ordered Ta0.5Nb0.5C (P-6m2)
functional: GGA-PBE
density: 9.356 g/cm³
mean distance to the nearest neighbour: 2.146 Å
lattice constant a: 3.717 Å
lattice constant c: 4.418 Å
mean distance from the C site to its 4 nearest neighbours: 2.162 Å

HfNbO4 (R-3m)
functional: SevenNet-l3i5 (machine-learned potential)
formation energy: -2.83 eV per atom

SnP2S6, sheet, +2% biaxial strain in its plane
functional: PBE+D3
ionization potential: 6.55 eV

Cd2Sn2SSe3 (R3m)
functional: DFT-LDA
lattice constant a: 4.057 Å
lattice constant c: 38.93 Å
density: 6.565 g/cm³
mean distance to the nearest neighbour: 2.806 Å
shortest distance from Cd to its first shell of neighbours: 2.727 Å
longest distance from Cd to its first shell of neighbours: 2.814 Å

FeNiB2 (Imma), biaxially strained by +3% in the (001) plane
functional: GGA-PBEsol
volume: 8.1 Å³ per atom

NiPt (R-3m), +2% biaxial strain in the (0001) plane, other dimensions held
functional: GGA-PBE
density of states within about 0.2 eV of the Fermi level: 1.519 states/eV per atom
mean Fermi velocity: 3.116 10⁵ m/s
spin polarisation near the Fermi level: -67.34 %
largest spin moment on one atom: 0.801 μB
mean in-plane stress, positive in tension: 9.078 GPa
expt.: unstrained Ni0.5Pt0.5 (alloy, Fm-3m): ordered moment 0.28 μB (for Ni, magnetic diffuse neutron scattering)

GeSe2 (Fdd2)
functional: HSE06@PBE
theoretical smallest direct gap: 2.257 eV
expt.: GeSe2 (P21/c): band gap 2.5 eV (crystalline)

ordered Cd0.5Mg0.5S0.5Se0.5 (P3m1), uniaxial strain ε = +1% along [1-100]
functional: CHGNet 0.3.0 (machine-learned potential)
energy relative to the unstrained cell: 0.126 meV/atom
uniaxial stress, positive in tension: 0.167 GPa

B20 CoSi, biaxially strained by -4.5% in the (001) plane
functional: DFT-LDA
lowest optical phonon at the zone centre (negative if imaginary): 201.2 cm⁻¹

Sr3Al2Sn2 (Immm)
functional: GGA-PBE
density of states within about 0.2 eV of the Fermi level: 0.311 states/eV per atom

VSe (Cmcm)
functional: GGA-PBEsol
volume: 16.7 Å³ per atom
expt.: VSe (P63/mmc): volume 16.59 Å³/atom (diffraction)

Ga3N2P (P3m1), biaxially strained by +2.4% in the (0001) plane
functional: r2SCAN meta-GGA
strain normal to the (0001) plane: -1.049 %